[DFT (LDA)] Mn3Cd3O8 in C2/m: largest atomic spin magnetic moment = 3.839 μB
[DFT-PBEsol] CoFe in Amm2, -2.4% biaxial strain in the (100) plane: magnetic moment per atom = 2.10 μB/atom; vs experimental value: unstrained Fe0.5Co0.5 (Pm-3m): saturation moment per atom 2.42 μB (magnetization)
[DFT-PBEsol] K2Be2AsP in P-6m2: hole effective mass mh* harmonically averaged over directions = 0.355 m0, G_Hill = 34.22 GPa, Young's modulus E in the Hill approximation = 81.94 GPa, elastic constant C11 = 130.7 GPa, elastic constant C12 = 30.02 GPa
[DFT-PBE] Cd2ZnCl6, 2D sheet, on the lattice of Mg2ZnCl6: mean nearest-neighbour (NN) spacing = 2.538 Å, distance between the outermost atomic planes = 3.134 Å, average Cd-site bond length (6 nearest neighbors) = 2.623 Å
[MACE-MPA-0 (machine-learned potential)] Ti3VO6 in R3 (remark: without LO-TO splitting): highest Γ-point phonon frequency = 483 cm⁻¹
[MACE-MPA-0 (machine-learned potential)] Sr2CuTeO6 in Fm-3m: lowest zone-centre optic mode frequency (negative when imaginary) = -133.3 cm⁻¹
[PBE+D3(BJ)] LiCuBr2 in P-4m2, +1.5% biaxial strain in the (001) plane, other dimensions held: mean nearest-neighbour (NN) spacing = 2.496 Å, shortest bond length from Li to its first coordination sphere = 2.496 Å, maximum distance from Li to its first-shell neighbors = 2.496 Å
[DFT-PBE] Al4NP2As in R3m: E_form = -0.55 eV atom⁻¹
[DFT-PBEsol] Ti2InN in P6_3/mmc, at 3 GPa: a-axis lattice constant = 3.033 Å, cell length c = 13.82 Å, crystallographic density Dx = 6.774 g/cc, mean nearest-neighbour (NN) spacing = 2.285 Å, shortest bond length from N to its first coordination sphere = 2.070 Å, maximum distance from N to its first-shell neighbors = 2.070 Å; vs experimental value: Ti2InN (hexagonal, P63/mmc) at ambient pressure: a = 3.07, c = 13.97 Å, density 6.54 g/cm³ (X-ray density)
[GFN1-xTB (tight binding)] ordered Ga1.5Al0.5O3 in R3, -1.5% biaxial strain in the (0001) plane: energy difference ΔE with respect to the unstrained lattice = 4.465 meV atom⁻¹, mean in-plane normal stress in the tension-positive convention = -4.746 GPa
[GLLB-SC] Al3PAs2 in P3m1: hole effective mass mh* harmonically averaged over directions = 0.316 m0
[DFT (LDA)] CuSn4 in Ccce: atomic volume = 22.8 Å^3/atom